First-principles data

Li<sub>2</sub>WO<sub>4</sub> (I-4) by r2SCAN meta-GGA -> volume per atom 10.4 A^3/atom; vs experimental value: Li2WO4 (C2/c): volume 10.36 Å³/atom (diffraction)
NbI5Cl6 (P-1) by r²SCAN+rVV10 -> ΔE<sub>f</sub> -0.81 eV per atom
half-Heusler LiMgSb by r2SCAN meta-GGA -> highest Γ-point phonon frequency without LO–TO splitting 279 cm-1, wavenumber of the most intense infrared absorption band 219 cm-1, ratio of strongest-line to total infrared intensity (I<sub>max</sub>/I<sub>tot</sub>) 86 %, band strength A of the most intense infrared absorption 858 km/mol per formula unit, volume-normalised total infrared band strength 13.73 km/mol per Å³
LuTe<sub>3</sub> (Cmcm) by DFT-LDA -> ΔE<sub>f</sub> -0.84 eV per atom
PtBr<sub>2</sub> (Pnnm) by r²SCAN+D4 -> ΔE<sub>f</sub> -0.26 eV per atom; vs experimental value: PtBr2 (phase not stated): formation enthalpy -82 kJ/mol (298 K)
Mg2RhSb (F-43m) by r2SCAN meta-GGA -> volume per atom 17.9 A^3/atom
NaAg2Sb (Cmcm) by GGA-PBEsol -> phonon contribution to the resistivity at room temperature along the best-conducting axis 22.04 micro-ohm cm, maximum-to-minimum directional resistivity ratio 9.71, phonon-limited electrical resistivity at 77 K from the Ziman formula 7.70 micro-ohm cm, phonon-limited TCR at room temperature 0.34 % per K, Drude relaxation time at room temperature 8.4 fs, unscreened plasma energy ħω_p calculated with the PBEsol functional 4.15 eV
Ta<sub>3</sub>CN (P6<sub>3</sub>mc) by r2SCAN meta-GGA -> D<sub>calc</sub> 15.18 g/cm^3, cohesive energy per atom 8.10 eV per atom, density of states at the Fermi energy 0.137 per eV per atom
GaGeSiAs (R3m) by DD-r²SCANH with spin-orbit coupling -> difference between the lowest direct and fundamental band gaps (E<sub>dir</sub> − E<sub>g</sub>) in DD-r2SCANH 0.00 eV
ThO(OH)Cl (P3m1) by HSE06 hybrid DFT -> calculated E<sub>g</sub> 5.42 eV
Sc4CS3 (Cmmm) by r2SCAN meta-GGA -> r2SCAN electron-phonon resistivity at room temperature in the lowest-resistivity direction 25.65 micro-ohm cm, resistivity anisotropy ρ<sub>max</sub>/ρ<sub>min</sub> (r2SCAN) 1.11, phonon contribution to the resistivity at 77 K (Ziman formula, r2SCAN meta-GGA) 2.19 micro-ohm cm, phonon-limited (1/ρ)(dρ/dT) at room temperature from r2SCAN 0.417 % per K, τ<sub>Drude</sub> (300 K, r2SCAN) 14.0 fs, plasma energy ħω_p (r2SCAN) 3.63 eV
Ba2AuBi4 (Amm2) by GGA-PBE -> net spin moment 0.00 μ_B/atom
As<sub>2</sub>PTe<sub>3</sub>I<sub>3</sub> (P31m) by r²SCAN, averaged at 300 K -> average hole effective mass 0.56 m0
HfN (P6<sub>3</sub>/mmc) by r2SCAN meta-GGA -> D<sub>calc</sub> 13.75 g/cm^3, signed distance to the hull of all other phases (positive above) -61 meV atom⁻¹, cohesive energy per atom 7.49 eV per atom, density of states at the Fermi energy 0.10 per eV per atom; vs experimental value: HfN (Fm-3m): density 13.8 g/cm³; HfN (NaCl type, Fm-3m): cohesive energy 7.99 eV per atom
BeO (P42/mnm) by HSE06 hybrid DFT -> calculated direct band gap 9.18 eV; vs experimental value: BeO (P63mc): band gap 10.59 eV (ground-state structure, not zinc-blende)
SbF<sub>3</sub> (Ama2) by r²SCAN+D4 -> net spin moment 0.00 μ_B/atom
K<sub>4</sub>H<sub>3</sub>(OH) (R3m) by HSE06 hybrid DFT -> calculated E<sub>g</sub> 4.37 eV
CaPdSn<sub>2</sub> (Cmcm) by r2SCAN meta-GGA -> hyperbolic bandwidth 0.00 eV, CIELAB chroma 1, L* colour parameter 77, red–green coordinate a* -1, CIELAB yellow-blue coordinate b* -1, lowest plasma energy E<sub>p</sub> over electric-field directions 4.50 eV
KBaPt<sub>2</sub>P<sub>2</sub> (P-3m1) by r2SCAN meta-GGA -> spin polarization of the current (negative for minority spin) 0.0 %, lowest Drude plasma frequency in any crystal direction 0.55 eV, highest Drude plasma frequency along any direction 6.59 eV, resistivity–mean free path product 12.4 10⁻¹⁶ Ω m², minimum ρλ over the transport axes 8.3 10⁻¹⁶ Ω m², ρλ along the worst axis 735.8 10⁻¹⁶ Ω m²
LiNi<sub>2</sub>Al (Fm-3m) by r2SCAN meta-GGA -> volume per atom 11.1 A^3/atom
NaBa<sub>2</sub>TlPo<sub>4</sub> (I-42m) by r²SCAN+rVV10 -> static dielectric constant 18.7
BaMg5In2Te (I4/mmm) by r²SCAN+rVV10, from the optical spectrum -> plasma frequency ω<sub>p</sub> of the free electrons 4.71 eV
MgZrF<sub>6</sub> (R-3) by r2SCAN meta-GGA -> static dielectric constant 5.6
β-USi<sub>2</sub> (P6/mmm) by r2SCAN meta-GGA -> solar absorptance of a flat surface 40 %, plasmonic FOM (−Re ε/Im ε) at 633 nm 0.11, optical reflectivity at a wavelength of 633 nm 57 %, reflectance difference between polarizations at 633 nm 12 points, intermediate principal plasma energy normalized to the largest 0.53